Computed values

When SnSrSe<sub>2</sub> (space group R-3m, No. 166) is calculated with HSE06 (remark: doubtful: it includes the strain energy of another functional's geometry), the ΔE<sub>f</sub> is -1.28 eV/atom.
When Zn<sub>2</sub>CuRu (space group P4/mmm, No. 123) is calculated with MACE-MPA-0 (machine-learned potential), the ΔE<sub>f</sub> is -0.12 eV/atom.
When CaBaPF (space group P4/nmm, No. 129) is calculated with SevenNet-l3i5+D3(BJ) (machine-learned potential), the ΔE<sub>f</sub> is -2.13 eV/atom.
We ran PBEsol on NbTi<sub>3</sub>CN<sub>3</sub> (space group P4mm, No. 99) and found that its ΔE<sub>f</sub> is -1.53 eV/atom.
We ran mBEEF on SnAgSb<sub>2</sub> (space group Cmmm, No. 65) and found that its ΔE<sub>f</sub> is 0.07 eV/atom.
We ran RPA@r2SCAN on GaKO<sub>2</sub> (space group P6<sub>3</sub>/mmc, No. 194) and found that its ΔE<sub>f</sub> is -1.95 eV/atom.
We ran LDA on MgCdO2 (space group R-3m) (remark: doubtful: it includes the strain energy of another functional's geometry) and found that its ΔE<sub>f</sub> is -2.10 eV/atom.
We ran r2SCAN on AlZnSc<sub>2</sub> (space group Pmma, No. 51) and found that its ΔE<sub>f</sub> is -0.46 eV/atom.
We ran BEEF-vdW on Nb<sub>2</sub>ScSi (space group P4/mmm, No. 123) and found that its ΔE<sub>f</sub> is -0.26 eV/atom.
We ran LDA on Y4AsTe3 (space group Cmmm) and found that its ΔE<sub>f</sub> is -1.52 eV/atom.
We ran PBEsol on HfSc<sub>2</sub>Se<sub>4</sub> (space group Cmmm, No. 65) and found that its ΔE<sub>f</sub> is -1.60 eV/atom.
We ran r2SCAN on V<sub>2</sub>WC<sub>2</sub> (space group R-3m, No. 166) and found that its ΔE<sub>f</sub> is -0.33 eV/atom.
We ran PBEsol on CuPdSb<sub>2</sub> (space group P-3m1, No. 164) and found that its ΔE<sub>f</sub> is -0.25 eV/atom.
We ran r2SCAN on W<sub>2</sub>Nd<sub>2</sub>O<sub>9</sub> (space group P-1, No. 2) (remark: doubtful: it includes the strain energy of another functional's geometry) and found that its ΔE<sub>f</sub> is -2.99 eV/atom.
When Sn<sub>4</sub>HgCd<sub>3</sub>Se<sub>4</sub> (space group P3m1, No. 156) is calculated with MACE-MPA-0 (machine-learned potential), the ΔE<sub>f</sub> is -0.22 eV/atom.
When Cd<sub>3</sub>BeTeSe<sub>3</sub> (space group R3m, No. 160) is calculated with HSE06, the ΔE<sub>f</sub> is -0.69 eV/atom.
When HfBaP<sub>2</sub> (space group R-3m, No. 166) is calculated with HSE06, the ΔE<sub>f</sub> is -1.27 eV/atom.
We ran AM05 on NaAuTe (space group F-43m) and found that its ΔE<sub>f</sub> is -0.28 eV/atom.
When NiSrBr<sub>6</sub> (space group R-3m, No. 166) is calculated with PBEsol, the ΔE<sub>f</sub> is -1.05 eV/atom.
We ran r2SCAN on CdZn<sub>2</sub>C<sub>3</sub>N<sub>6</sub> (space group C2/m, No. 12) and found that its ΔE<sub>f</sub> is -0.09 eV/atom.
When GaCuCl<sub>4</sub> (space group I-4, No. 82) is calculated with PBEsol, the ΔE<sub>f</sub> is -0.95 eV/atom.
When NbZn3Pt4 (space group I4/mmm) is calculated with RPA@r2SCAN, the ΔE<sub>f</sub> is -0.50 eV/atom.
We ran vdW-DF3-opt1 on cubic Ca<sub>2</sub>Si and found that its ΔE<sub>f</sub> is -0.50 eV/atom. Experiment gives Ca2Si (Pnma) a formation enthalpy of -168 kJ/mol, or -0.5804 eV/atom (powder, 298 K, Knudsen effusion mass spectrometry and microbalance).
When Bi<sub>2</sub>In<sub>2</sub>Te<sub>5</sub> (space group P-3m1, No. 164) is calculated with HSE06+D3(BJ), the ΔE<sub>f</sub> is -0.29 eV/atom.